Computed values

Task: estimate the r2SCAN meta-GGA result for Nb2Ta3CN4 in #156.
Answer: lattice parameter a 2.963 Å, cell parameter along the c axis 14.37 Å, D_calc 12.11 g cm⁻³ and avg. NN distance rNN 2.219 Å

Task: estimate the r2SCAN meta-GGA result for Co3NiMn4 intermetallic in #229.
Answer: lattice parameter a 5.722 Å, D_calc 8.069 g cm⁻³ and avg. NN distance rNN 2.478 Å

Q: What does r2SCAN meta-GGA give for HgCd3Sb4As4 in #160 (+4.5% equibiaxial strain in (0001))?
A: The lattice parameter a is 8.172 Å, the cell parameter along the c axis is 16.98 Å, the D_calc is 6.720 g cm⁻³, the avg. NN distance rNN is 2.869 Å, the shortest Cd–neighbor distance in the first coordination shell is 2.973 Å and the longest Cd–X distance (X = first-shell neighbor) is 3.299 Å.

Task: estimate the r2SCAN meta-GGA result for SnGeSi4 in I-4m2.
Answer: lattice parameter a 3.994 Å, cell parameter along the c axis 17.05 Å, D_calc 3.706 g cm⁻³, avg. NN distance rNN 2.417 Å, shortest Sn–neighbor distance in the first coordination shell 2.554 Å and longest Sn–X distance (X = first-shell neighbor) 2.554 Å

Q: What does r2SCAN meta-GGA give for CaHfN2 in P4/nmm?
A: The lattice parameter a is 3.932 Å, the cell parameter along the c axis is 8.127 Å, the D_calc is 6.519 g cm⁻³ and the avg. NN distance rNN is 2.110 Å.

Experimentally, SiO2 (phase not stated) has a density of 2.66 g/cm³ (298 K).
Q: What does HSE06 hybrid DFT give for SiO2 in I-4?
A: The lattice parameter a is 8.789 Å, the cell parameter along the c axis is 5.064 Å, the D_calc is 2.040 g cm⁻³ and the avg. NN distance rNN is 1.608 Å.

Task: estimate the HSE06+D3 result for AuPS2 in Cm (+1.6% uniaxial strain along [001]).
Answer: lattice parameter a 11.59 Å, length of lattice vector b 3.568 Å, cell parameter along the c axis 4.381 Å, D_calc 5.465 g cm⁻³, avg. NN distance rNN 2.081 Å and shortest S–neighbor distance in the first coordination shell 1.924 Å

Task: estimate the r2SCAN meta-GGA result for Ir2Ni intermetallic in #164.
Answer: lattice parameter a 2.680 Å, cell parameter along the c axis 6.356 Å, D_calc 18.61 g cm⁻³, avg. NN distance rNN 2.577 Å, shortest Ni–neighbor distance in the first coordination shell 2.577 Å and longest Ni–X distance (X = first-shell neighbor) 2.680 Å

Q: What does r2SCAN meta-GGA give for CsK2BiF6 in R3 (at 3 GPa)?
A: The lattice parameter a is 6.682 Å, the cell parameter along the c axis is 14.91 Å, the D_calc is 4.616 g cm⁻³, the avg. NN distance rNN is 2.353 Å, the shortest K–neighbor distance in the first coordination shell is 2.498 Å and the longest K–X distance (X = first-shell neighbor) is 2.609 Å.

Task: estimate the r2SCAN meta-GGA result for Ir2In3 intermetallic in #164.
Answer: lattice parameter a 4.508 Å, cell parameter along the c axis 5.521 Å, D_calc 12.46 g cm⁻³ and avg. NN distance rNN 2.726 Å

Task: estimate the r²SCAN+rVV10 result for Zr2S3Te in P3m1 (-0.5% biaxial strain in the (0001) plane).
Answer: lattice parameter a 3.726 Å, cell parameter along the c axis 12.29 Å, D_calc 4.566 g cm⁻³, avg. NN distance rNN 2.618 Å, shortest S–neighbor distance in the first coordination shell 2.534 Å and longest S–X distance (X = first-shell neighbor) 2.581 Å

Experimentally, TiPt3 (Pm-3m) has a = 3.898 Å (L1_2, 298 K).
Task: estimate the r2SCAN meta-GGA result for L12 TiPt3 in Pm-3m.
Answer: lattice parameter a 3.921 Å, D_calc 17.44 g cm⁻³ and avg. NN distance rNN 2.772 Å

Q: What does r2SCAN meta-GGA give for BaCaBeSb2 in Cmc21 (-0.8% biaxial strain in the (100) plane)?
A: The lattice parameter a is 4.581 Å, the length of lattice vector b is 17.84 Å, the cell parameter along the c axis is 7.299 Å, the D_calc is 4.788 g cm⁻³, the avg. NN distance rNN is 2.908 Å and the shortest Sb–neighbor distance in the first coordination shell is 2.672 Å.

Task: estimate the r2SCAN meta-GGA result for scandium aluminum nitride (ScAlN2) in #160 (under 6 GPa).
Answer: lattice parameter a 3.220 Å, cell parameter along the c axis 16.10 Å, D_calc 3.443 g cm⁻³, avg. NN distance rNN 1.927 Å, shortest Sc–neighbor distance in the first coordination shell 2.023 Å and longest Sc–X distance (X = first-shell neighbor) 2.119 Å

Task: estimate the r2SCAN meta-GGA result for NaAlAsH in P63mc (at 6 GPa).
Answer: lattice parameter a 3.890 Å, cell parameter along the c axis 9.969 Å, D_calc 3.200 g cm⁻³, avg. NN distance rNN 1.998 Å, shortest Al–neighbor distance in the first coordination shell 1.629 Å and longest Al–X distance (X = first-shell neighbor) 1.629 Å

Q: What does r2SCAN meta-GGA give for rubidium scandium telluride (RbScTe2) in #166?
A: The lattice parameter a is 4.332 Å, the cell parameter along the c axis is 25.34 Å, the D_calc is 4.666 g cm⁻³, the avg. NN distance rNN is 3.134 Å and the average nearest-neighbor distance around Te (CN = 3) is 2.971 Å.

Q: What does r2SCAN meta-GGA give for Al2GaN2P in #156 (uniaxial [11-20] strain of -1.5%)?
A: The lattice parameter a is 3.355 Å, the cell parameter along the c axis is 8.448 Å, the D_calc is 3.722 g cm⁻³, the avg. NN distance rNN is 1.985 Å, the shortest Ga–neighbor distance in the first coordination shell is 1.963 Å and the longest Ga–X distance (X = first-shell neighbor) is 2.031 Å.

Q: What does r2SCAN meta-GGA give for vanadium niobium molybdenum phosphide (VNbMoP3) in #146 (+1.6% equibiaxial strain in (0001))?
A: The lattice parameter a is 5.708 Å, the cell parameter along the c axis is 9.511 Å, the D_calc is 6.176 g cm⁻³, the avg. NN distance rNN is 2.455 Å, the shortest Nb–neighbor distance in the first coordination shell is 2.482 Å and the longest Nb–X distance (X = first-shell neighbor) is 2.505 Å.

When unstrained SiC (mixed 4H and 6H, P63mc) is measured, the density is 3.21 g/cm³ (ceramic, sintered with 1.5 wt% C added, about 0.6 wt% O in powder).
Q: What does r2SCAN meta-GGA give for SiC (carborundum) in #44 (+1.5% equibiaxial strain in (001))?
A: The lattice parameter a is 3.114 Å, the length of lattice vector b is 5.720 Å, the cell parameter along the c axis is 5.186 Å, the D_calc is 2.883 g cm⁻³, the avg. NN distance rNN is 1.771 Å and the shortest Si–neighbor distance in the first coordination shell is 1.899 Å.

Q: What does HSE06 hybrid DFT give for Cu3Sc3SiSe8 in P-4 (-2.4% biaxial strain in the (001) plane)?
A: The lattice parameter a is 5.672 Å, the cell parameter along the c axis is 11.52 Å, the D_calc is 4.416 g cm⁻³, the avg. NN distance rNN is 2.424 Å, the shortest Cu–neighbor distance in the first coordination shell is 2.449 Å and the longest Cu–X distance (X = first-shell neighbor) is 2.479 Å.

As measured, Au (Fm-3m) has a = 4.08 Å (fcc) and a density of 19.3 g/cm³ (fc cubic, 293 K).
Q: What does r2SCAN meta-GGA give for fcc gold?
A: The lattice parameter a is 4.124 Å, the D_calc is 18.65 g cm⁻³, the avg. NN distance rNN is 2.916 Å and the shortest interatomic distance involving Au is 2.916 Å.

Task: estimate the r²SCAN+D3(BJ) result for BiSbSTe2 in #8 (uniaxial [010] strain of -2%).
Answer: lattice parameter a 20.42 Å, length of lattice vector b 4.116 Å, cell parameter along the c axis 7.335 Å, D_calc 6.698 g cm⁻³, avg. NN distance rNN 2.885 Å and shortest Te–neighbor distance in the first coordination shell 2.918 Å

Task: estimate the r2SCAN meta-GGA result for yttrium zirconium scandium phosphide (Y2ZrScP2) in #71 (+0.8% equibiaxial strain in (001)).
Answer: lattice parameter a 4.052 Å, length of lattice vector b 4.076 Å, cell parameter along the c axis 15.32 Å, D_calc 4.935 g cm⁻³, avg. NN distance rNN 2.876 Å and shortest Sc–neighbor distance in the first coordination shell 2.840 Å

Q: What does GGA-PBEsol give for AuAg intermetallic in #59?
A: The lattice parameter a is 2.846 Å, the length of lattice vector b is 4.746 Å, the cell parameter along the c axis is 4.985 Å, the D_calc is 15.04 g cm⁻³ and the avg. NN distance rNN is 2.846 Å.